Calculated properties

(100) matlockite-type BrFPb surface, 6.2 Å thick; HSE06@PBE; calculated minimum vertical band gap 3.704 eV
low cristobalite (O2Si), (001) face, 5.3 Å thick; WC; calculated minimum vertical band gap 3.429 eV [measured: bulk O2Si (P42/mnm): optical gap 8.75 eV (single crystal, 290 K, optical absorption threshold)]
(010) AgAlO2 surface (#33), 3.4 Å thick; RPBE; calculated minimum vertical band gap 1.678 eV
(11-20) CuPt-ordered InAs0.5Sb0.5 surface, 9.1 Å thick; DFT (PBE); calculated minimum vertical band gap 0.665 eV [measured: InAs0.5Sb0.5 (alloy, zinc blende, F-43m): band gap 0.11 eV (film, 5 K, magneto-infrared transmission)]
1T-Se2Sn, atomically thin sheet, 4L; HSE06@PBE; calculated minimum vertical band gap 1.449 eV [measured: bulk Se2Sn (CdI2 type, P-3m1): smallest direct gap 1.62 eV (single crystal, 300 K, forbidden direct transitions, optical absorption edge)]
GeSe6Sn2 (#162); r2SCAN+rVV10; calculated minimum vertical band gap 1.010 eV
(010) GeN2Zn surface (#14), 15.9 Å thick; HSE06@PBE; calculated minimum vertical band gap 2.927 eV [measured: GeN2Zn (Pna21): band gap 3.4 eV (vapor-liquid-solid grown, photoluminescence)]
Sn2SSe (P21/m); rev-vdW-DF2; calculated minimum vertical band gap 0.818 eV